DFT results

## tetragonal GeI4 (I-42m, no. 121), at 6 GPa
MACE-MPA-0+D3(BJ) (machine-learned potential) results
mean atomic volume: 31.8 Å³ per atom
observed: GeI4 (Pa-3) at ambient pressure: volume = 42.02 Å³/atom (diffraction)

## Fe4AlSi3 (P4/mmm), -2.4% biaxial strain in the (100) plane
MACE-MPA-0 (machine-learned potential) results
mean atomic volume: 10.1 Å³ per atom

## monoclinic Rb2LaBiS4 (P2/m, no. 10), at 1 GPa
DFT-r2SCAN results
mean atomic volume: 29.2 Å³ per atom

## C18H22N2O4 (P-1)
SevenNet-0+D3(BJ) (machine-learned potential) results
mean atomic volume: 8.2 Å³ per atom
observed: volume = 9.14 Å³/atom (293 K, diffraction)